Calculated properties

With OFR2, we obtain for SrHN (I4mm) a volume of 14.1 Å³ per atom.

With DFT (PBEsol), we obtain for Mg3TeS2 (Cmc21) a shear modulus (Hill average) of 14.99 GPa, a Young's modulus (Hill average) of 40.87 GPa, a highest zone-centre vibration of the computed cell of 340.8 cm⁻¹, an energy of mixing from MgTe and MgS in the P63mc structure of 14.91 meV/atom, a Poisson's ratio (Hill average) of 0.363 and a longitudinal speed of sound in a polycrystal of 4.940 km/s.

With HISS, we obtain for Cu3Te2 (P-3m1) (on the lattice of Ag3Te2) a density of states within about 0.2 eV of the Fermi level of 0.411 states/eV per atom.

Calculations on Zn₄Mg₂S₃Te₃ (P3m1) with SG4 yield a bulk modulus of 54 GPa.

Calculations on In₃KBr₄ (Cmmm) with rev-vdW-DF2 yield a volume of 36.3 Å³ per atom.

Calculations on SnFBr (C2/m) with vdW-DF (remark: without LO-TO splitting) yield a highest zone-center phonon frequency of 291 cm⁻¹.

Experimentally, GaAs (F-43m) has a volume of 22.59 Å³/atom (diffraction). With MS-B86bl, we obtain for wurtzite GaAs a volume of 23.4 Å³ per atom.

With r2SCAN meta-GGA, we obtain for Al₂In₄AsSb₅ (P3m1) ((0001)-plane biaxial strain: +2%) a lattice constant a of 4.585 Å, a lattice constant c of 21.75 Å, a density of 5.019 g/cm³, a mean distance to the nearest neighbour of 2.727 Å, a shortest distance from As to its first shell of neighbours of 2.651 Å and a longest distance from As to its first shell of neighbours of 2.750 Å.